When Cu₅Ge (copper germanide) (space group R32, no. 155) (+0.8% equibiaxial strain in (0001)) is calculated with r2SCAN+D3(BJ)-ATM, the theoretical band gap is 0.0 eV. We ran HSE06 on GaTaO4 (space group F-43m) and found that its theoretical band gap is 6.4 eV. As measured, GaTaO4 (P2/c) has a band gap of 4.61 eV (powder, diffuse reflectance). We ran r²SCAN on BaZnO2 (space group P3121) (-2% uniaxial strain along [1-100]) and found that its theoretical band gap is 2.8 eV. We ran PBEsol on PtV₂Si₂ (platinum vanadium silicide) (space group P4/mbm, no. 127) (same cell size and shape as PtNi₂Si₂) and found that its theoretical band gap is 0.0 eV. When MoRu3 (space group P63/mmc) (on the lattice of MoCo3) is calculated with r²SCAN, the theoretical band gap is 0.0 eV. We ran mBJ on yttrium orthoniobate (YNbO₄) (space group P2/c, no. 13) and found that its theoretical band gap is 4.2 eV. Measurements on YNbO4 (C2/c) find an optical gap of 4.4 eV (at an unstated temperature, from Tauc plots of transmittance, on a single crystal). We ran PBEsol on La₆BiPSe₄ (space group C2/m, no. 12) and found that its theoretical band gap is 0.0 eV. When In5AlAs2Sb4 (space group P3m1) (on the lattice of Ga5AlAs2Sb4) is calculated with PBEsol, the theoretical band gap is 0.0 eV. We ran HSE06 on W2GeP (space group P4mm) and found that its theoretical band gap is 0.0 eV. We ran r2SCAN+D3(BJ)+SOC on Hf₂TiSe₃Te₃ (space group P3m1, no. 156) and found that its theoretical band gap is 0.0 eV. We ran r²SCAN on In₃Al₂P₂As₃ (space group R3m, no. 160) (+0.5% equibiaxial strain in (0001)) and found that its theoretical band gap is 0.9 eV. We ran HSE06 on In₂GaAlN₄ (indium gallium aluminum nitride) (space group P-42m, no. 111) (-3% biaxial strain in (001), no Poisson relaxation) and found that its theoretical band gap is 2.2 eV. When NaCuSe (sodium copper selenide) (space group Cmcm, no. 63) (at 8 GPa) is calculated with r²SCAN, the theoretical band gap is 1.5 eV. We ran HSE06 on PbCO2Cl (space group C2/m) (-1% biaxial strain in the (010) plane) and found that its theoretical band gap is 4.3 eV. We ran HSE06 on Sn₅C₄Ge (space group I-4, no. 82) and found that its theoretical band gap is 1.0 eV. We ran DD-RSH-CAM on N2O (space group Pnma) (at 2 GPa) and found that its theoretical band gap is 10.8 eV. We ran HSE06 on potassium bismuth disulfide (KBiS₂) (space group P-3m1, no. 164) and found that its theoretical band gap is 1.9 eV. In the lab, KBiS2 (R-3m) shows a band gap of 1.55 eV (powder, diffuse reflectance). We ran HSE03 on ScTlS₂ (scandium thallium sulfide) (space group R-3m, no. 166) and found that its theoretical band gap is 1.2 eV. In the lab, ScTlS2 (P63/mmc) shows a band gap of 1.51 eV (optical). When YAgSe₂ (yttrium silver selenide) (space group P-42₁m, no. 113) is calculated with WC, the theoretical band gap is 0.9 eV. We ran rev-vdW-DF2 on Sr2PdAl (space group R3m) and found that its theoretical band gap is 0.0 eV. We ran GW (G₀W₀@r2SCAN) on Mg₃CdSe₄ (magnesium cadmium selenide) (space group R-3m, no. 166) (same cell size and shape as Mg₃ZnSe₄) and found that its theoretical band gap is 2.2 eV. When Ba₂CoO₃ (barium cobalt oxide) (space group Immm, no. 71) is calculated with HISS (remark: doubtful), the theoretical band gap is 3.0 eV. We ran PBEsol on delafossite LaCuO₂ (+2.4% equibiaxial strain in (0001)) and found that its theoretical band gap is 2.1 eV. When La2NiZn (space group Amm2) is calculated with HSE06, the theoretical band gap is 0.0 eV. When CaCdSi (space group F-43m) (on the lattice of CaMgSi) is calculated with HSE06, the theoretical band gap is 1.0 eV. We ran HSE06 on Ga₃Al₂AsSb₄ (space group R3m, no. 160) (uniaxially strained by -2.4% along [0001]) and found that its theoretical band gap is 0.2 eV. When intermetallic MgIn₂ (space group C2/c, no. 15) is calculated with HSE06, the theoretical band gap is 0.0 eV. When La₂CuGe (lanthanum copper germanide) (space group Fm-3m, no. 225) is calculated with mBEEF, the theoretical band gap is 0.0 eV. When Zn₃CdBi₂P₂N₈ (space group P1, no. 1) (same cell size and shape as Zn₃CdIn₂P₂N₈) is calculated with r2SCAN+SOC, the theoretical band gap is 1.2 eV. When Al₈PAs₅Sb₂ (space group R3m, no. 160) is calculated with SCAN, the theoretical band gap is 0.7 eV. When HgSb₂S₂Cl₂ (space group C2/m, no. 12) is calculated with DD-r2SCANH, the theoretical band gap is 1.9 eV. We ran evGW0@r2SCAN on BaScLiSSe2 (space group Cmcm) (-1% biaxial strain in the (100) plane) and found that its theoretical band gap is 2.8 eV.